First-principles data

TiMoS3Se in P3m1 | PBE+D3(BJ) | V/N: 18 Å^3/atom
PtCo3Si4 in Amm2 | PBEsol | V/N: 12 Å^3/atom
HfTi2N3 in P2_1/m | r2SCAN+SOC | V/N: 10 Å^3/atom
rhombohedral Sb in R-3m, -1.5% uniaxial strain along [1-100] | SevenNet-l3i5 (machine-learned potential) | V/N: 32 Å^3/atom; vs measured: unstrained Sb (R-3m): volume = 29.96 Å³/atom (4 K, diffraction)